Simulation summary

According to r²SCAN, tetragonal Cu2 Mg1 Si1 Te4 [I-42m] (remark: signs depend on the cell's orientation) has a second-harmonic coefficient (d14) of -109 pm/V.

According to HSE06 with spin–orbit coupling, holes in monoclinic Ca2MgWO6 (calcium magnesium tungstate) [P21/c] (remark: The holes are so heavy that they may hop rather than move in bands, which the calculation assumes) has a Seebeck coefficient at 300 K (doping 1e+18 per cm³) of 775 μV/K, a Seebeck coefficient at 300 K (doping 1e+19 per cm³) of 576 μV/K, a Seebeck coefficient at 300 K (doping 1e+20 per cm³) of 380 μV/K and a Seebeck coefficient at 300 K (doping 1e+21 per cm³) of 195 μV/K.

According to r²SCAN, trigonal Ba3 Hf1 O9 Zr2 [P-3m1] has a volume of 14.8 Å³ per atom.

According to r²SCAN+U and HSE06, monoclinic NaCo(SO4)F·2H2O [P21/m] has an electronic permittivity of 2.35, an ionic permittivity of 4.41, a refractive index of 1.53, a birefringence of 0.040, a reflectance below the gap of 0.044 and an electronic polarisability of 10.1 Å³ per formula unit.

According to r²SCAN with spin–orbit coupling, n-type carriers in orthorhombic Ba3 Ge2 Mg1 [Ibam] (remark: The undoped crystal's own electrons and holes change the coefficient by 10 μV/K or more up to 10¹⁹ per cm³ at 600 K and up to 10²⁰ at 900 K, and the second set's often at heavier doping and lower temperature too. Those values hang on the gap, and on giving electrons and holes the same relaxation time. r2SCAN usually makes a gap too narrow. HSE06 gives these bands a gap of 0.46 eV) has a Seebeck coefficient at 900 K (doping 1e+18 per cm³) of -99 μV/K, a Seebeck coefficient at 900 K (doping 1e+19 per cm³) of -138 μV/K, a Seebeck coefficient at 900 K (doping 1e+20 per cm³) of -198 μV/K and a Seebeck coefficient at 900 K (doping 1e+21 per cm³) of -116 μV/K.

At the r²SCAN level, orthorhombic Ca1 Pd5 Si2 [Immm] shows a resistivity rise at 300 K of 0.36 % per K, a resistivity at 77 K of 3.1 μΩ cm, a resistivity of 8nm wire along best of three axes at 300 K of 15 μΩ cm, a current weighted mean free path at 300 K of 10 nm, a Drude lifetime at 300 K of 14 fs and an electronic thermal conductivity by Wiedemann Franz at 300 K of 42 W/(m K).

At the r²SCAN level, LaAlO3 [Cmcm] shows a mean phonon frequency (La) of 134 cm-1, a mean phonon frequency (Al) of 490 cm-1 and a mean phonon frequency (O) of 432 cm-1.

At the r²SCAN level, rhombohedral B6 Br1 K3 O10 [R3m] (remark: signs depend on the cell's orientation) shows a piezoelectric strain coefficient (d15) of -1.9 pC/N, a piezoelectric strain coefficient (d22) of -0.1 pC/N, a piezoelectric strain coefficient (d31) of -2.3 pC/N and a piezoelectric strain coefficient (d33) of 7.2 pC/N. Experiment gives it a piezoelectric coefficient d33 of 6.69 pC/N (along c, on a single crystal).

At the r²SCAN+U level, tetragonal Al1 Cu1 Fe1 O4 [P4122] (remark: without LO-TO splitting) shows a highest zone-center phonon of 694 cm⁻¹.

At the r²SCAN+U level, orthorhombic Cr1 O4 W1 [Cmmm] (at 600 K) shows a median speed (heat carriers along the worst direction) of 2.6 km/s and a median lifetime (heat carriers along the worst direction) of 10 ps.

According to r²SCAN+U and HSE06, CrAsO4 [Imma] has a strongest infrared line of 894 cm-1, a strongest infrared line's intensity of 759 km/mol, a total infrared intensity of 4380 km/mol and a highest polar longitudinal frequency of 998 cm-1.

According to r²SCAN and HSE06, triclinic Cu1 O14 S2 Sm2 Te2 [P-1] has a static dielectric constant of 8.9.

According to r²SCAN, monoclinic Sb2 V3 [C2/m] has a rms displacement along one axis at 298 K (V) of 0.073 Å and a rms displacement along one axis at 298 K (Sb) of 0.075 Å.

According to r²SCAN and r²SCAN+rVV10, monoclinic Ge2 S2 Te1 [Cc] has a static dielectric constant of 9.4.

At the r²SCAN level, Zr3Pd4Bi2Sb2 [I-42m] shows a highest polar longitudinal frequency of 213 cm-1.

At the r²SCAN level, tetragonal Ag5 O4 P1 Te1 [P4/nmm] shows a highest polar longitudinal frequency of 1017 cm-1.

According to HSE06 with spin–orbit coupling, electrons in K3VO2(SO4)2 [P21] (remark: The electrons are so heavy that they may hop rather than move in bands, which the calculation assumes) has a highest power factor over relaxation time (300 K) of 0.45 ×10¹⁰ W/(m K² s), a highest power factor over relaxation time (600 K) of 0.48 ×10¹⁰ W/(m K² s) and a highest power factor over relaxation time (900 K) of 0.47 ×10¹⁰ W/(m K² s).

According to r²SCAN and r²SCAN+rVV10, triclinic In2 S5 Te1 [P1] has a highest polar longitudinal frequency of 380 cm-1.

At the r²SCAN level, Na4B2O5 [C2/c] shows a strongest infrared line of 1094 cm-1, a strongest infrared line's intensity of 1476 km/mol, a total infrared intensity of 5247 km/mol and a highest polar longitudinal frequency of 1447 cm-1.

According to HSE06 with spin–orbit coupling, Y3ScS6 [P21/m] has a undoped conductivity over relaxation time (best conducting, 900 K) of 7.6e-05 ×10¹⁸ per Ω m s, a undoped conductivity over relaxation time (second, 900 K) of 6.8e-05 ×10¹⁸ per Ω m s and a undoped conductivity over relaxation time (third, 900 K) of 2.6e-05 ×10¹⁸ per Ω m s.

According to r²SCAN, tetragonal Bi1 In1 Ni2 Zr2 [I-42d] (remark: signs depend on the cell's orientation) has a piezoelectric strain coefficient (d14) of 3.8 pC/N and a piezoelectric strain coefficient (d36) of 3.8 pC/N.

According to r²SCAN, La3TiSb5 [P63/mcm] has a resistivity at 300 K (a) of 83 μΩ cm and a resistivity at 300 K (c) of 27 μΩ cm.

At the r²SCAN level, cubic silicon diphosphide shows a phonon energy below which half of the resistivity at 77 K lies of 22 meV.

According to r²SCAN+U, MnSe2O5 [Pbcn] has a rms displacement along one axis at 298 K (Mn) of 0.096 Å, a rms displacement along one axis at 298 K (Se) of 0.096 Å and a rms displacement along one axis at 298 K (O) of 0.123 Å.